According to r2SCAN, orthorhombic CsLuSn₂O₆ (cesium lutetium tin oxide) [Amm2, No. 38] (at 1.5 GPa) has a V/N of 13.7 Å³/atom.
At the PBEsol level, cubic ZrS₂ (zirconium sulfide) [Fm3̄m, No. 225] shows a V/N of 19.8 Å³/atom.
According to rigid-ion Morse (force field), tetragonal BaCaZr₂O₆ (barium calcium zirconium oxide) [P4/mmm, No. 123] (at 5 GPa) has a V/N of 14.0 Å³/atom.
At the r2SCAN level, rhombohedral TiVC₂ (titanium vanadium carbide) [R3̄m, No. 166] (-1% biaxial strain in the (11-20) plane) shows a V/N of 9.4 Å³/atom.
At the PET-MAD-S 1.6 (machine-learned potential) level, rhombohedral YOF (+2.4% biaxial strain in the (0001) plane) shows a V/N of 13.5 Å³/atom. When unstrained YOF (R-3m) is measured, the volume is 13.10 Å³/atom (diffraction).
At the PBEsol level, Mg6ZnO7 [R-3m] (-1.5% biaxial strain in the (10-10) plane) shows a V/N of 9.2 Å³/atom.
According to rigid-ion Morse (force field), clinoenstatite (MgSiO₃) [P2₁/c, No. 14] (+3.6% uniaxial strain along [100]) has a V/N of 10.8 Å³/atom. When unstrained MgSiO3 (P21/c) is measured, the volume is 10.46 Å³/atom (diffraction).
According to PBEsol+D3(BJ), AlB3N4 [Imm2] (at 1 GPa) has a V/N of 9.0 Å³/atom.
According to GFN1-xTB (tight binding), Ga2AlAs3 [P3m1] has a V/N of 23.2 Å³/atom.
At the PET-MAD-S 1.6 (machine-learned potential) level, tetragonal SrCaHf₂O₆ (strontium calcium hafnium oxide) [P4/mmm, No. 123] (at 2 GPa) shows a V/N of 13.6 Å³/atom.
At the PET-OMat-S (machine-learned potential) level, orthorhombic Fe-Pt-Pd compound Fe₉PtPd₂ [Cmmm, No. 65] shows a V/N of 13.0 Å³/atom.
According to PBEsol, trigonal Ca-Mg-Bi compound CaMg₂Bi₂ [P3̄m1, No. 164] has a V/N of 29.5 Å³/atom. Experiment gives it a volume of 29.76 Å³/atom (diffraction).
According to LDA, tetragonal BiOBr has a V/N of 19.8 Å³/atom. As measured, it has a volume of 20.64 Å³/atom (diffraction).
According to WC, 4H-ZnS has a V/N of 19.2 Å³/atom. As measured, it has a volume of 19.81 Å³/atom (4-layer polytype, diffraction).
At the PBE level, trigonal GaAl₅N₆ (gallium aluminum nitride) [P31m, No. 157] (+1% biaxial strain in the (11-20) plane) shows a V/N of 11.0 Å³/atom.
According to PET-MAD-S 1.6 (machine-learned potential), hexagonal ZrC (zirconium carbide) [P6̄m2, No. 187] has a V/N of 13.7 Å³/atom. As measured, ZrC (Fm-3m) has a volume of 12.98 Å³/atom (298 K, diffraction).